Simulation summary

| crystal | space group | case | method | remark | electron affinity (EA) [eV] | measured |
|---|---|---|---|---|---|---|
| In$_{5}$GaN$_{6}$ (10$\bar{1}$0) surface | P31m, #157 | 10.4 Å thick layer | optB88-vdW | - | 5.13 | - |
| MgSnAs2 | - | (11-20) film, about 9 Å thick (on the ordered crystal's own axes) | PBE+D3(BJ) | - | 4.52 | - |
| Bi$_{2}$SeS$_{2}$ | Pm, #6 | sheet, 2-layer | PBE+D3(BJ) | doubtful | 5.45 | - |
| ordered PbS$_{0.6}$Se$_{0.2}$Te$_{0.2}$ (11$\bar{2}$0) surface | R3m, #160 | 4.3 Å thick layer | PBEsol | - | 3.24 | - |
| CuPt-ordered Ga$_{0.5}$In$_{0.5}$As (11$\bar{2}$0) surface | R3m, #160 | 4.2 Å thick layer | LDA | - | 3.90 | - |
| alpha-cristobalite SiO$_{2}$ (100) surface | P4$_{1}$2$_{1}$2, #92 | 10.1 Å thick layer | PBEsol | - | 5.20 | SiO2 (amorphous): electron affinity = 0.9 eV (300 K, approximate) |
| rutile TiO$_{2}$ (001) surface | P4$_{2}$/mnm, #136 | 4.4 Å thick layer | PBEsol | - | 4.02 | TiO2 (rutile, P42/mnm): electron affinity = 4 eV (single crystal, vacuum-reduced n-type, derived using Au work function 4.9 eV, Au Schottky barrier height) |
| hexagonal-diamond Ge | P63/mmc | (0001) surface, 6.6 Å film, hydrogen-capped | r2SCAN | - | 3.77 | - |
| Pb5S3Se2 | Imm2 | (100) surface, 4.3 Å film | PBE | - | 3.08 | - |
| ordered Hf$_{0.8}$Zr$_{0.2}$S$_{2}$ | C2/m, #12 | sheet, 2-layer | LDA | - | 5.46 | - |
| 2H ε-GaSe | - | sheet, 1 layer thick | HSE06@PBE | - | 3.46 | GaSe (phase not stated): electron affinity = 3.35 eV |
| Pb2TeS | P4/mmm | (110) surface, 6.3 Å film | TPSS | - | 3.48 | - |
| corundum-type Ga$_{2}$O$_{3}$ (0001) surface | - | 9.0 Å thick layer | PBE | - | 3.94 | Ga2O3 (β): electron affinity = 4 eV (bulk) |
| cubic CdS (110) surface | F$\bar{4}$3m, #216 | 16.7 Å thick layer | HSE06 | - | 4.27 | CdS (P63mc): electron affinity = 4.8 eV (single crystal, photoemission) |
| zinc-blende Si$_{0.5}$Ge$_{0.5}$ (110) surface | - | 6.0 Å layer with hydrogen surface passivation | SCAN | - | 3.14 | - |
| LaBiO$_{2}$I$_{2}$ | - | sheet | HSE06@PBE | doubtful | 4.64 | - |
| ilmenite LiNbO$_{3}$ (0001) surface | - | 14.2 Å thick layer | PBEsol | - | 2.76 | LiNbO3 (R3c): electron affinity = 1.5 eV |
| InGaSSe | P-3m1 | sheet, 2 layers | PBE+D3(BJ) | - | 4.57 | - |
| BN | - | Ge replacing N ($\mathrm{Ge_{N}}$) in a sheet, substituted fraction x = 1/16 | SCAN | - | 4.44 | - |
| ordered AlP$_{0.5}$As$_{0.5}$ (11$\bar{2}$0) surface | P3m1, #156 | 3.9 Å thick layer | HSE06@PBE | - | 3.44 | - |
| MgO (100) surface | P4$_{2}$/mnm, #136 | 11.1 Å thick layer | AM05 | - | 2.21 | MgO (Fm-3m): electron affinity = 1.2 eV |
| AlGa$_{2}$N$_{3}$ (100) surface | Imm2, #44 | 9.5 Å thick layer | r2SCAN | - | 3.54 | - |
| PbCdSe$_{2}$ (100) surface | Pmn2$_{1}$, #31 | 6.1 Å thick layer | HSE06@PBE | - | 3.98 | - |
| ordered GaSe$_{0.625}$S$_{0.375}$ | - | sheet | r2SCAN+D3(BJ) | doubtful | 3.60 | - |
| zinc-blende GaP | F-43m | (110) surface, 15.4 Å film | PBEsol | - | 4.30 | electron affinity = 3.74 eV ((110) face, photoemission ionisation energy less the band gap) |
| PbCl2-type CaF$_{2}$ (010) surface | - | 5.5 Å thick layer | PBE+D3(BJ) | - | 1.77 | - |
| Bi$_{2}$InSbTe$_{3}$Se$_{3}$ | Cm, #8 | sheet, 2-layer | r2SCAN+rVV10 | doubtful | 4.72 | - |
| KO$_{4}$I (001) surface | I4$_{1}$/a, #88 | 6.5 Å thick layer | LDA | - | 5.08 | - |
| Bi$_{2}$PV$_{3}$C$_{6}$ | - | sheet | PBEsol | doubtful | 5.43 | - |
| ordered Ga$_{0.25}$Al$_{0.75}$N (11$\bar{2}$0) surface | P3m1, #156 | 7.9 Å thick layer | HSE06@PBE | - | 2.97 | - |
| CdSiP$_{2}$ | - | (11-20) film, thickness ≈ 8 Å, indices referred to the ordered cell, Sb substituted for the outermost P | AM05 | - | 4.21 | - |
| ordered InSe$_{0.5}$S$_{0.5}$ | P$\bar{3}$m1, #164 | sheet, 3-layer | PBE | doubtful | 5.02 | - |